First-principles data

formula	symmetry	system	method	cell volume per atom [Å³/atom]	experimental value
AlGaHf2Mn6Nb2	R3m	-	r2SCAN	15.5	-
Ca6Mg3N2Sb2Si	P-3m1	-	r2SCAN+rVV10	21.9	-
rock-salt BaTe	Fm-3m	-	r2SCAN	44.0	volume = 42.62 Å³/atom (diffraction)
CF8Sn	P-42m	-	r2SCAN+rVV10	11.5	-
AuGa2InO6	P2/m	-	r2SCAN	11.2	-
Se5SiV2	P-1	-	r2SCAN+rVV10	22.9	-
BaSb2Te4	Pnma	non-spin-polarized	HSEsol	34.1	-
CoGaNbO6	P4_2nm	-	r2SCAN+U	10.1	-